Simulation summary

LiSr2InB4O10 (P21/c, No. 14) | DFT (r2SCAN) | magnetization M: 0.00 μ_B/atom
NiGeO3 (C2/m, No. 12), temperature: 300 | Boltzmann equation in PET-OMat, on a structure that the potential relaxed and DFT didn't | Tr(κL)/3 at room temperature (BTE, ML interatomic potential): 17.86 W m-1 K-1 | κL along the highest-κL direction (BTE, MLIP, 300 K): 26.29 W m-1 K-1 | κL along the lowest-κ direction at room temperature (MLIP, BTE): 9.41 W m-1 K-1 | max-to-min anisotropy ratio of the phonon thermal conductivity at room temperature from BTE calculations with a machine-learned force field: 2.79 | orientation-averaged phonon thermal conductivity at room temperature excluding phonon-isotope scattering (BTE with MLIP force constants): 18.35 W m-1 K-1 | phonon ⟨Γ/ω⟩ at room temperature (MLIP, BTE): 1.27 %
ZnSnO2 (Pca21), wavelength: 589 | HSE06 with independent particles, at 589 nm | real part of the refractive index at 589 nm from HSE06 bands (provided the direct gap exceeds the photon energy): 2.20 | HSE06 birefringence at 589 nm (if below the direct band gap): 0.006
Mn2TiO6 (P1, No. 1) | r2SCAN+U | average volume per atom: 10.2 Å^3/atom
magnesium thioaluminate (I-4, No. 82), wavelength: 248, thickness: 2000, diameter: 50, bias: 3, gap: HSE06, bands: semilocal | a photodiode's simulation (drift-diffusion, with HSE06's gap and AMSET on r2SCAN's bands) | photodiode f_3dB: 3.74 GHz | quantum efficiency under 248 nm illumination: 99 % | bandwidth-efficiency product: 3.71 GHz | photocurrent density at saturation: 172.8 A/cm²
MgZn2O3 (R3m, No. 160) | DFT (r2SCAN) | mass density: 4.76 g/cm^3 | decomposition energy ΔEd (compound minus competing phases): 40 meV per atom | E_coh per atom: 4.24 eV atom⁻¹
La2PbN (P4/nmm, No. 129) | DFT (LDA) | average volume per atom: 26.0 Å^3/atom
Mg2Ti3O8 (P31c, No. 159) | r2SCANh | formation energy from the elements: -3.25 eV atom⁻¹
Ag2CdTiTe4 (I-42m, No. 121), temperature: 300, bands: hse06, carriers: holes, doping: 19 | AMSET without the carriers' screening of phonons (r2SCAN's bands fitted to HSE06's, with spin-orbit coupling) | hole mobility at room temperature (AMSET): 30 cm2/V·s | second-best-axis μp at room temperature computed with AMSET: 43 cm2/V·s | fraction of hole scattering due to polar phonons in the pure crystal at room temperature: 94 % | Fröhlich scattering rate for holes in the pristine material at room temperature: 73.0 per ps | AMSET-calculated mobility at room temperature for a hole concentration of 10¹⁹ cm⁻³: 23 cm2/V·s | hole conductivity σp from AMSET (10¹⁹ holes/cm³, 300 K): 37 S/cm
NaAg3Cu12O8 (R-3m, No. 166) | r2SCAN+U | shear modulus of elasticity: 6 GPa | Young's modulus E: 16 GPa
Y3O2Cl (P63/mmc, No. 194) | DFT (r2SCAN) | shear modulus of elasticity: 64 GPa | Young's modulus E: 153 GPa
cubic barium zirconate | r2SCAN+rVV10 | shear modulus of elasticity: 103 GPa | Young's modulus E: 256 GPa [experimental value: shear modulus = 103 GPa (cubic perovskite), Young's modulus = 243 GPa]
Be2AlF7 (P312, No. 149), temperature: 300, grain: 20 | Boltzmann equation in r2SCAN | average κL at room temperature (BTE, r2SCAN): 9.88 W m-1 K-1 | κ_lat along the lowest-conductivity axis (T = 300 K, BTE, r²SCAN): 9.22 W m-1 K-1 | max-to-min anisotropy ratio of the phonon thermal conductivity at room temperature from r²SCAN BTE calculations: 1.11 | mean relative phonon linewidth at room temperature (BTE, r2SCAN): 1.53 % | fraction of the phonon thermal conductivity carried by interband tunneling at room temperature (r2SCAN BTE): 3.18 % | isotropically averaged lattice contribution to the thermal conductivity for a crystallite size of 20 nm at room temperature (DFT, r2SCAN): 4.2 W m-1 K-1
HfTa2MoC4 (R-3m) | DFT (r2SCAN) | magnetization M: 0.00 μ_B/atom
TlRh5S8 (P-1) | DFT (r2SCAN) | average volume per atom: 18.8 Å^3/atom
TiAl9 (Cmmm, No. 65), spin-orbit: if heavy | anisotropic Eliashberg theory in r2SCAN | Tc (anisotropic Eliashberg, r2SCAN, any SOC correction included): 0.1 K
AgAuHg (I4mm, No. 107) | r2SCAN+rVV10 | charge-current spin polarization Pj (majority spin positive): 0.00 % | rms Fermi velocity: 13.53 10⁵ m/s | lowest intraband plasma frequency over all polarization directions: 8.67 eV | resistivity × mean free path (ρλ): 8.9 10⁻¹⁶ Ω m² | best-axis ρλ product: 8.8 10⁻¹⁶ Ω m² | (ρλ)_max (worst axis): 9.0 10⁻¹⁶ Ω m²
TaSe2 (R-3m) | r2SCAN, from the optical spectrum | ωp,intra: 4.21 eV [experimental value: TaSe2 (P63/mmc): plasma energy = 0.746 eV (along c, from the spectral weight below 2,000 cm⁻¹, by infrared reflectivity, on a single crystal)]
CuAu-ordered copper gallium sulfide | DFT (r2SCAN) | B0: 87 GPa [experimental value: CuGaS2 (I-42d): bulk modulus = 97 GPa]
YSi3O (P-3m1, No. 164) | r2SCAN+rVV10 | average volume per atom: 18.2 Å^3/atom
HfGe2N4 (P4122), (100) surface | DFT (r2SCAN) | surface energy γ: 1.44 J/m²
CuPdTe2 (P-3m1, No. 164) | phonons alone in r2SCAN, at 300 K | r2SCAN electron mean free path at room temperature: 5.9 nm
BeAu2SiSe4 (I222) | DFT (r2SCAN) | theoretical Eg: 0.91 eV
Fe4Sb2O9 (Pbam, No. 55) | r2SCAN+U | B0: 93 GPa
NaLuO2 (R-3m, No. 166) | DFT (r2SCAN) | average volume per atom: 13.1 Å^3/atom
CdZnAs4 (F222) | an independent-particle absorption spectrum (r2SCAN, shifted to HSE06's gap) | theoretical absorption onset offset E_onset − Eg: 0.55 eV | birefringence value (Δn) at λ = 589 nm: 0.068 | refractive index n (λ = 589 nm): 4.57
lead nickel tungstate (Pnma, No. 62), temperature: 300 | r2SCAN+U | four-phonon contribution to the total scattering rate of heat-carrying phonons at room temperature (BTE, r2SCAN+U): 15.6 % | Λ50 (r2SCAN+U phonon BTE, 300 K): 6.3 nm
(01-11)-oriented Ba3Sn2SbO9 surface (P-3m1, No. 164) | DFT (r2SCAN) | work function: 3.28 eV
ordered BeTe0.8S0.2 (I-4, No. 82) | an optimally tuned hybrid with spin-orbit coupling | theoretical Eg: 2.96 eV
BeSiO3 (Ibam, No. 72), temperature: 300 | hybrid DFT (HSE06) | κL along the highest-κL direction (BTE, HSE06, 300 K): 37.13 W m-1 K-1 | average lattice thermal conductivity without isotope scattering at room temperature from the Boltzmann transport equation using HSE06: 30.71 W m-1 K-1 | four-phonon scattering fraction for heat-carrying phonons at room temperature (BTE, HSE06): 9.7 % | HSE06 BTE mean free path Λ50 at 50% thermal conductivity accumulation at room temperature: 101.3 nm | phonon thermal conductivity along a at room temperature from the BTE with HSE06 force constants: 37.13 W m-1 K-1 | BTE-calculated LTC along the b axis at room temperature using HSE06: 26.03 W m-1 K-1
GeSeS (Pnna, No. 52), carriers: holes | hybrid DFT (HSE06) | mean intralayer hole effective mass with the HSE06 hybrid functional: 0.71 m₀
orthorhombic bismuth triborate, no spin | DFT (r2SCAN) | theoretical Eg: 4.65 eV [experimental value: BiB3O6 (C2): band gap = 4.55 eV (single crystal)]